Calculated properties

compound; space group; system; method; result; lab value
Os2AuZn4Ga; R-3m; -; PBE; mean density of states in a window of roughly ±0.2 eV centred on E_F 0.373 states/eV per atom; -
rutile titanium(IV) oxide; -; -; HSE06; calculated smallest direct gap 3.252 eV; smallest direct gap 3.2 eV (rutile)
LiCu2P2; I4/mmm; +2.4% uniaxial strain along [001]; LAK; mean density of states in a window of roughly ±0.2 eV centred on E_F 0.191 states/eV per atom; -
gallium aluminum nitride (GaAlN₂); P4/mmm; -; PBE; atomic volume 9.2 A^3/atom; -
GaBNAs; P3m1; -; r2SCAN+rVV10; E_f -0.33 eV per atom; -
rubidium tungsten bromide (Rb₂WBr₆); Fm-3m; -; PET-OMat-S (machine-learned potential); "shear modulus (VRH average) 4.32 GPa; E_VRH 11.17 GPa; C11 12.63 GPa; C12 7.13 GPa; C44 5.85 GPa; Poisson's ratio (Hill) 0.292"; -
LaYO₃ (lanthanum yttriate); P3m1; -; LDA; "density 6.426 g/cm3; mean distance to the closest neighbouring atom 2.292 Å; unit-cell parameter a 3.757 Å; lattice parameter c 5.830 Å; average distance from the Y site to its 4 nearest neighbors 2.207 Å"; -
alpha-Sn; Fd-3m; -; MACE-MPA-0 (machine-learned potential); "shear modulus (VRH average) 10.71 GPa; E_VRH 29.25 GPa; C11 48.06 GPa; C12 30.21 GPa; C44 12.10 GPa; Poisson's ratio (Hill) 0.365"; "C11 69 GPa (inelastic neutron scattering), C12 33 GPa (inelastic neutron scattering data), C44 36.2 GPa (gray tin); Sn (I41/amd): shear modulus 18.4 GPa (cast), Poisson's ratio 0.34 (298 K); Sn (β, I41/amd): Young's modulus 50 GPa"